First-principles data

| Formula | Space group | Method | Remark | Result | expt. |
|---|---|---|---|---|---|
| monoclinic cesium sodium iron arsenide (CsNa2FeAs2) | C2/m, monoclinic | r2SCAN | - | cell volume per atom 28.0 Å³ per atom | - |
| tetragonal Bi2SmO4Br | P4/mmm, tetragonal | r²SCAN+rVV10 | - | density 8.40 g/cc; energy relative to the most stable decomposition products -98 meV per atom | - |
| rhombohedral strontium europium zirconium oxide (SrEuZr2O6) | R32, rhombohedral | r²SCAN+rVV10 | - | cell volume per atom 13.8 Å³ per atom | - |
| WTe2 | P-3m1 | HSE06 | - | calculated bandgap 1.37 eV | WTe2 (1T' monolayer, Pmn21): band gap 0.06 eV (monolayer, film, ARPES) |
| orthorhombic cesium hydride (CsH) | Cmcm, orthorhombic | r²SCAN+rVV10 | - | calculated bandgap 2.85 eV | CsH (Fm-3m): band gap 4.4 eV (at zero pressure) |
| cubic barium iridium phosphide (BaIrP) | P213, cubic | PBE | - | bulk modulus B 93 GPa | - |
| TlPO4 | Cmcm | DD-r²SCANH with spin-orbit coupling | - | calculated bandgap 3.79 eV | - |
| tetragonal samarium scandium arsenide (SmScAs) | P4/nmm, tetragonal | PBE | 4f moments left out | net magnetic moment μ 0.00 μB/atom | - |
| hexagonal nickel rhodium platinum silicide (Ni2RhPtSi2) | P-62m, hexagonal | r2SCAN | - | cell volume per atom 12.3 Å³ per atom | - |
| TlLu(CO3)2 | C2/c | PBE0 | - | formation enthalpy -1.99 eV atom⁻¹ | - |
| Hf3Au2 | P4/nmm | r2SCAN | - | cell volume per atom 20.0 Å³ per atom | - |
| KBaSn4 | P-3m1 | r2SCAN | - | calculated bandgap 0.00 eV | - |